First-principles data

r2SCAN+rVV10 predicts that Mg₂HgZn₂Se₅ [I-4m2] (absolute temperature 300 K) has a median free path of the heat carriers of 13 nm, a median group velocity of heat-carrying phonons of 1.7 km/s and a thermal-conductivity-weighted median phonon lifetime of 7.9 ps.

HSE06+SOC predicts that mobile electrons in C11b tungsten disilicide has a S (900 K, doping 1e+18 cm⁻³) of 0 uV/K, a S (900 K, doping 1e+19 cm⁻³) of 0 uV/K, a S (900 K, doping 1e+20 cm⁻³) of 0 uV/K and a S (900 K, doping 1e+21 cm⁻³) of -6 uV/K.

r2SCAN+rVV10 gives gallium(II) telluride [R3m] a ΔE_hull of 0.0 meV/atom, an E_coh of 3.18 eV atom⁻¹, a density of 5.40 g/cm^3 and a spin-orbit-corrected formation energy per atom of -0.405 eV atom⁻¹. In the lab, GaTe (C2/m) shows a formation enthalpy of -78.8 kJ/mol, or -0.40835 eV/atom (298 K, calorimetry). In the lab, GaTe (monoclinic, C2/m) shows a density of 5.44 g/cm³.

r2SCAN meta-GGA gives CaLu₂O₄ [Pnma] (absolute temperature 300 K) a median heat-carrier speed in the least thermally conductive direction of 2.1 km/s and a median lifetime of heat-carrying phonons along the direction of lowest thermal conductivity of 15 ps.

HSE06+SOC gives positive charge carriers (holes) in laurionite-type lead iodide hydroxide a S (300 K, doping 1e+18 cm⁻³) of 605 uV/K, a S (300 K, doping 1e+19 cm⁻³) of 408 uV/K, a S (300 K, doping 1e+20 cm⁻³) of 223 uV/K and a S (300 K, doping 1e+21 cm⁻³) of 93 uV/K.

HSE06+SOC predicts that positive charge carriers (holes) in tetragonal lanthanum vanadate [I4₁/amd] has a S (600 K, doping 1e+18 cm⁻³) of 824 uV/K, a S (600 K, doping 1e+19 cm⁻³) of 626 uV/K, a S (600 K, doping 1e+20 cm⁻³) of 428 uV/K and a S (600 K, doping 1e+21 cm⁻³) of 233 uV/K.

r2SCAN+SOC predicts that mobile electrons in triclinic ruthenium tetraphosphide (remark: The undoped crystal's own electrons and holes change the coefficient by 10 μV/K or more up to 10¹⁸ per cm³ at 900 K, and the second set's often at heavier doping and lower temperature too. Those values hang on the gap, and on giving electrons and holes the same relaxation time. r2SCAN usually makes a gap too narrow. HSE06 gives these bands a gap of 1.92 eV) has a S (900 K, doping 1e+18 cm⁻³) of -703 uV/K, a S (900 K, doping 1e+19 cm⁻³) of -517 uV/K, a S (900 K, doping 1e+20 cm⁻³) of -324 uV/K and a S (900 K, doping 1e+21 cm⁻³) of -154 uV/K.

r2SCAN+rVV10 and r2SCAN predicts that hexagonal mercury oxide (remark: signs depend on the cell's orientation) has a piezoelectric strain tensor component d11 of -0.3 pC/N and a piezoelectric strain tensor component d14 of -0.9 pC/N.

r2SCAN+SOC predicts that mobile electrons in calcium nitride hydride [Fd-3m] has a (S²σ/τ)_max at T = 300 K of 6.5 ×10¹⁰ W/(m K² s), a (S²σ/τ)_max at T = 600 K of 19 ×10¹⁰ W/(m K² s) and a (S²σ/τ)_max at T = 900 K of 31 ×10¹⁰ W/(m K² s).

r2SCAN+SOC predicts that mobile electrons in lanthanum trifluoride [Pmmn] (remark: The electrons are so heavy that they may hop rather than move in bands, which the calculation assumes) has a (S²σ/τ)_max at T = 300 K of 7.0 ×10¹⁰ W/(m K² s), a (S²σ/τ)_max at T = 600 K of 8.5 ×10¹⁰ W/(m K² s) and a (S²σ/τ)_max at T = 900 K of 6.8 ×10¹⁰ W/(m K² s).

HSE06+SOC predicts that positive charge carriers (holes) in AgZn₂InS₄ [I-42m] has a S (600 K, doping 1e+18 cm⁻³) of 684 uV/K, a S (600 K, doping 1e+19 cm⁻³) of 486 uV/K, a S (600 K, doping 1e+20 cm⁻³) of 295 uV/K and a S (600 K, doping 1e+21 cm⁻³) of 138 uV/K.

r2SCAN meta-GGA predicts that LSO (lutetium orthosilicate) has a calculated E_gap of 5.02 eV. When it is measured, the optical gap is 6.6 eV (8 K).